Calculated properties

Q: What does r2SCAN meta-GGA give for Ga₃AlP₂Sb₂ (P3m1, trigonal) (-1% uniaxial strain along [11-20])?
A: The mean transverse strain ε_trans is 0.215 %.

Task: estimate the PET-OMAD-S (machine-learned potential) result for Ti4C2SnP (P-6m2).
Answer: elastic stiffness coefficient c44 125.1 GPa, Voigt-Reuss-Hill Poisson ratio ν_VRH 0.232, longitudinal sound speed in the polycrystalline material 7.121 km s⁻¹, shear sound speed (polycrystalline) 4.207 km s⁻¹ and θD from the mean sound velocity 584.8 K

Q: What does HISS give for Ta₄NbMoC₃ (P3m1, trigonal)?
A: The mean atomic volume is 13.4 Å3/atom.

Q: What does rVV10 give for SnHgSe₂ (R3m, rhombohedral)?
A: The formation energy from the elements is -0.15 eV per atom.

When GaP (wurtzite, P63mc) is measured, the band gap is 2.13 eV (nanostructure, 4 K).
Task: estimate the M06-SX result for hexagonal gallium phosphide (+1.5% biaxial strain in the (10-10) plane, other dimensions held).
Answer: calculated direct gap Eg,dir 2.246 eV

Q: What does DFT-LDA give for Ta₅VCN₅ (P3m1, trigonal)?
A: The average DOS within approximately ±0.4 eV of the Fermi level is 0.300 states/eV per atom.

Q: What does r2SCAN meta-GGA give for GaBP₂ (P-4m2, tetragonal) (+1.6% uniaxial strain along [100], other dimensions held)?
A: The mean distance to the closest neighbouring atom is 2.122 Å, the shortest P–neighbor distance in the first coordination shell is 2.056 Å and the longest P bond length in the first coordination shell is 2.306 Å.

Q: What does HSE06 hybrid DFT give for Hg₂Zn₂Se₃S (C2, monoclinic)?
A: The crystal density is 6.599 g/cm^3, the mean distance to the closest neighbouring atom is 2.458 Å, the lattice parameter along the a axis is 13.01 Å, the b-axis lattice constant is 5.888 Å, the lattice constant c is 5.881 Å and the conventional unit cell angle β is 116.6 °.

In the lab, unstrained ZnSe (wurtzite, P63mc) shows a band gap of 2.8 eV.
Q: What does r2SCAN meta-GGA give for wurtzite zinc selenide (-4.5% biaxial strain in the (10-10) plane)?
A: The calculated direct gap Eg,dir is 1.978 eV.

Q: What does r²SCAN+SOC give for inverse Heusler Ti₂CoAl (remark: doubtful)?
A: The average DOS within approximately ±0.2 eV of the Fermi level is 0.760 states/eV per atom, the largest local magnetic moment (spin contribution) is 1.277 μB and the max. abs. orbital moment on a single atom is 0.043 μB.

Task: estimate the PET-OMat-S (machine-learned potential) result for YSH (P-6m2, hexagonal) (+0.8% biaxial strain in the (11-20) plane).
Answer: mean atomic volume 15.4 Å3/atom

Q: What does DFT (PBEsol) give for fluorite-type PtSn₂ (+2% biaxial strain in the (111) plane)?
A: The frequency of the lowest Γ-point optical mode (negative values denote imaginary frequencies) is 117.0 1/cm.

Q: What does HSE06 hybrid DFT give for V4MoAl (P4/mmm)?
A: The frequency of the lowest Γ-point optical mode (negative values denote imaginary frequencies) is 80.16 1/cm.

Task: estimate the HSE06 hybrid DFT result for CoNi3Ga4Ge4 (I-42m).
Answer: formation energy from the elements -0.20 eV per atom

Q: What does r2SCAN meta-GGA give for Gd₂Mn₂Si₅Ge (Amm2, orthorhombic)?
A: The frequency of the lowest Γ-point optical mode (negative values denote imaginary frequencies) is 85.61 1/cm.

Q: What does rVV10 give for 1T-titanium ditelluride (+4.5% shear strain between [1-100] and [11-20]) (remark: without LO-TO splitting)?
A: The top zone-centre optical mode is 251 1/cm.

Q: What does DFT (PBEsol) give for CsNaMg₂As₂ (P4mm, tetragonal)?
A: The formation energy from the elements is -0.63 eV per atom.

Q: What does DFT (PBEsol) give for Zr₆PtSb₂ (P-62m, hexagonal) (+1.2% biaxial strain in the (11-20) plane)?
A: The frequency of the lowest Γ-point optical mode (negative values denote imaginary frequencies) is 94.06 1/cm.

Task: estimate the r2SCAN meta-GGA result for YNiZn4 (P-6m2).
Answer: average DOS within approximately ±0.2 eV of the Fermi level 0.526 states/eV per atom, isotropically averaged Drude plasma energy 4.746 eV, unscreened plasma energy in the basal plane 4.370 eV, Drude plasma energy ħω_p along the c axis 5.421 eV, directionally averaged resistivity–mean free path product 12.11 10⁻¹⁶ Ω m² and ρ0λ within the basal plane 13.55 10⁻¹⁶ Ω m²

Q: What does r²SCAN+rVV10 give for Mo2STe3 (P-3m1) (-1% biaxial strain in the (0001) plane)?
A: The lattice parameter along the a axis is 3.410 Å, the lattice constant c is 27.72 Å, the crystal density is 7.219 g/cm^3, the mean distance to the closest neighbouring atom is 2.616 Å, the shortest S–neighbor distance in the first coordination shell is 2.445 Å and the longest S bond length in the first coordination shell is 2.445 Å.

Task: estimate the OFR2 result for TiWCoCu (Pmmm, orthorhombic) (+1% uniaxial strain along [001]).
Answer: mean atomic volume 13.1 Å3/atom

Task: estimate the DFT (PBEsol) result for Sr₂AgAuO₄ (C2/m, monoclinic) (+1% biaxial strain in the (100) plane).
Answer: frequency of the lowest Γ-point optical mode (negative values denote imaginary frequencies) 59.56 1/cm

Task: estimate the r²SCAN+D3(BJ) result for YHBr₂ (P6₃/mmc, hexagonal) (+2.4% biaxial strain in the (0001) plane).
Answer: lattice strain Δd/d0 of the (0001) planes -1.122 %

Task: estimate the HSE06 hybrid DFT result for half-Heusler NbIrSn.
Answer: calculated direct gap Eg,dir 1.846 eV